HfTiSi [P4/nmm] was studied in r2SCAN, where its lattice constant a equals 3.760 Å, its lattice constant c equals 7.260 Å, its density equals 8.232 g/cm³, its mean distance to the nearest neighbour equals 2.692 Å, its shortest distance from Hf to its first shell of neighbours equals 2.753 Å and its longest distance from Hf to its first shell of neighbours equals 2.772 Å. Within r2SCAN, BeSe2Te3Zn4 [Cm] is found to have a lattice constant a of 21.44 Å, a lattice constant b of 4.135 Å, a lattice constant c of 5.836 Å, a density of 5.409 g/cm³, a mean distance to the nearest neighbour of 2.452 Å and a β of the conventional cell of 105.7 °. SrMgAgSn2 [I-4m2] was studied in r2SCAN, where its lattice constant a equals 4.643 Å, its lattice constant c equals 12.31 Å, its density equals 5.723 g/cm³, its mean distance to the nearest neighbour equals 2.988 Å, its shortest distance from Sr to its first shell of neighbours equals 3.575 Å and its longest distance from Sr to its first shell of neighbours equals 3.854 Å. Within r²SCAN+D3(BJ), α-selenium(IV) oxide (-2% biaxial strain in the (001) plane) is found to have a lattice constant a of 8.162 Å, a lattice constant c of 5.083 Å, a density of 4.353 g/cm³, a mean distance to the nearest neighbour of 1.688 Å, a shortest distance from Se to its first shell of neighbours of 1.630 Å and a longest distance from Se to its first shell of neighbours of 1.804 Å. Experimentally, unstrained SeO2 (selenolite, P42/mbc) has a density of 4.162 g/cm³. Experimentally, unstrained SeO2 (tetragonal, P42/mbc) has a = 8.35, c = 5.05 Å. Within r2SCAN, Cr4HfNb [F-43m] is found to have a lattice constant a of 6.980 Å, a density of 9.362 g/cm³, a mean distance to the nearest neighbour of 2.607 Å, a shortest distance from Hf to its first shell of neighbours of 2.894 Å and a longest distance from Hf to its first shell of neighbours of 3.023 Å. Within r2SCAN, Hg3MgSeTe3 [R3m] is found to have a lattice constant a of 4.572 Å, a lattice constant c of 44.49 Å, a density of 6.729 g/cm³ and a mean distance to the nearest neighbour of 2.765 Å. Within r2SCAN, ordered Ta2.5Nb0.5C2 [P4/m] is found to have a lattice constant a of 6.185 Å, a lattice constant c of 3.148 Å, a density of 14.42 g/cm³, a mean distance to the nearest neighbour of 2.317 Å, a shortest distance from C to its first shell of neighbours of 2.308 Å and a longest distance from C to its first shell of neighbours of 2.636 Å. FLaTe [P6_3/mmc] was studied in r2SCAN, where its lattice constant a equals 4.307 Å, its lattice constant c equals 9.067 Å, its density equals 6.509 g/cm³, its mean distance to the nearest neighbour equals 2.779 Å and its shortest distance from La to another atom equals 2.487 Å. Within PBEsol, AlGa2N2P [Imm2] (+1.6% biaxial strain in the (001) plane) is found to have a lattice constant a of 3.439 Å, a lattice constant b of 10.30 Å, a lattice constant c of 4.697 Å, a density of 4.498 g/cm³, a mean distance to the nearest neighbour of 1.999 Å and a shortest distance from P to its first shell of neighbours of 2.292 Å. β-triberyllium dinitride (-1.2% biaxial strain in the (0001) plane) was studied in HSE06, where its lattice constant a equals 2.794 Å, its lattice constant c equals 9.737 Å, its density equals 2.776 g/cm³, its mean distance to the nearest neighbour equals 1.671 Å, its shortest distance from Be to its first shell of neighbours equals 1.613 Å and its longest distance from Be to its first shell of neighbours equals 1.784 Å. As measured, unstrained Be3N2 (P63/mmc) has a = 2.841, c = 9.693 Å (diffraction). As measured, unstrained Be3N2 (β, hexagonal, P63/mmc) has a density of 2.71 g/cm³ (theoretical (X-ray) density). Within HSE06+D3, Xe [P63/mmc] is found to have a lattice constant a of 4.675 Å, a lattice constant c of 7.642 Å, a density of 3.015 g/cm³, a mean distance to the nearest neighbour of 4.675 Å, a shortest distance from Xe to its first shell of neighbours of 4.675 Å and a longest distance from Xe to its first shell of neighbours of 4.678 Å. Measurements on Xe (P63/mmc) find a = 4.34 Å (film, 26 K). Measurements on Xe (ccp, Fm-3m) find a density of 3.66 g/cm³ (58 K). Within r2SCAN, Cr2MnTi [F-43m] is found to have a lattice constant a of 5.776 Å, a density of 7.129 g/cm³ and a mean distance to the nearest neighbour of 2.501 Å. Within r2SCAN, Hg3Mg2Se3Te2 [R3m] (+1.5% biaxial strain in the (0001) plane) is found to have a lattice constant a of 4.512 Å, a lattice constant c of 53.19 Å, a density of 6.069 g/cm³, a mean distance to the nearest neighbour of 2.678 Å, a shortest distance from Se to its first shell of neighbours of 2.572 Å and a longest distance from Se to its first shell of neighbours of 2.728 Å. Within PBEsol, NaCl-type tin monoarsenide (at 1 GPa) is found to have a lattice constant a of 5.690 Å, a density of 6.980 g/cm³, a mean distance to the nearest neighbour of 2.845 Å, a shortest distance from As to its first shell of neighbours of 2.845 Å, a longest distance from As to its first shell of neighbours of 2.845 Å and a change in volume of -1.315 %. When SnAs (rock-salt, Fm-3m) at ambient pressure is measured, a = 5.68 Å. ScZrRhCu [F-43m] (at 6 GPa) was studied in r2SCAN, where its lattice constant a equals 6.416 Å, its density equals 7.611 g/cm³, its mean distance to the nearest neighbour equals 2.778 Å, its shortest distance from Zr to its first shell of neighbours equals 2.778 Å, its longest distance from Zr to its first shell of neighbours equals 2.778 Å and its change in volume equals -3.971 %. CaSiN2 (calcium silicon nitride) [I-42d] (at 15 GPa) was studied in r2SCAN, where its lattice constant a equals 5.171 Å, its lattice constant c equals 6.535 Å, its density equals 3.656 g/cm³, its mean distance to the nearest neighbour equals 1.881 Å and its mean distance from the Ca site to its 4 nearest neighbours equals 2.356 Å. Within r2SCAN, Cu2SiS3 [Cmc21] (+0.75% biaxial strain in the (010) plane) is found to have a lattice constant a of 10.99 Å, a lattice constant b of 6.315 Å, a lattice constant c of 6.087 Å, a density of 3.951 g/cm³, a mean distance to the nearest neighbour of 2.176 Å and a shortest distance from Cu to its first shell of neighbours of 2.276 Å. Experimentally, Cu2SiS3 (high-temperature form, Cmc21) has a = 3.684, c = 6.004 Å (298 K, on the paper's own axes). Experimentally, unstrained Cu2SiS3 (high-temperature form, Cmc21) has a density of 3.81 g/cm³. Within r2SCAN, Mg3ZnO4 [Pm-3m] is found to have a lattice constant a of 4.218 Å, a density of 4.475 g/cm³, a mean distance to the nearest neighbour of 2.109 Å and a shortest distance from Zn to another atom of 2.109 Å. Al2GaInN4 [P-42m] (-1% biaxial strain in the (001) plane) was studied in r2SCAN, where its lattice constant a equals 4.512 Å, its lattice constant c equals 4.609 Å, its density equals 5.212 g/cm³, its mean distance to the nearest neighbour equals 1.938 Å, its shortest distance from In to its first shell of neighbours equals 2.109 Å and its longest distance from In to its first shell of neighbours equals 2.109 Å. Within r2SCAN, chalcopyrite copper indium ditelluride is found to have a lattice constant a of 6.233 Å, a lattice constant c of 12.49 Å, a density of 5.937 g/cm³, a mean distance to the nearest neighbour of 2.645 Å, a shortest distance from Cu to its first shell of neighbours of 2.585 Å and a longest distance from Cu to its first shell of neighbours of 2.585 Å. Experimentally, CuInTe2 (I-42d) has a = 6.179, c = 12.36 Å (tetragonal) and a density of 6.1 g/cm³ (chalcopyrite). GaAl2As3 [I-4m2] (+2% uniaxial strain along [001]) was studied in r2SCAN, where its lattice constant a equals 3.990 Å, its lattice constant c equals 17.35 Å, its density equals 4.191 g/cm³, its mean distance to the nearest neighbour equals 2.462 Å, its shortest distance from Ga to its first shell of neighbours equals 2.465 Å and its longest distance from Ga to its first shell of neighbours equals 2.465 Å. Within r2SCAN, Cd3S2Se [Pmn2_1] is found to have a lattice constant a of 4.215 Å, a lattice constant b of 12.67 Å, a lattice constant c of 5.951 Å, a density of 5.020 g/cm³ and a mean distance to the nearest neighbour of 2.562 Å. Within r2SCAN, BaCu3O4 [Cmmm] (+2% biaxial strain in the (010) plane) is found to have a lattice constant a of 5.619 Å, a lattice constant b of 10.87 Å, a lattice constant c of 4.033 Å, a density of 5.287 g/cm³, a mean distance to the nearest neighbour of 2.041 Å and a shortest distance from Ba to its first shell of neighbours of 2.847 Å. Experimentally, BaCu3O4 (Cmmm) has a = 5.5, b = 10.98, c = 3.92 Å (diffraction, on the paper's own axes). Within r²SCAN+rVV10, Bi4S7Sn [P-3m1] is found to have a lattice constant a of 4.027 Å, a lattice constant c of 22.06 Å, a density of 6.319 g/cm³ and a mean distance to the nearest neighbour of 2.784 Å.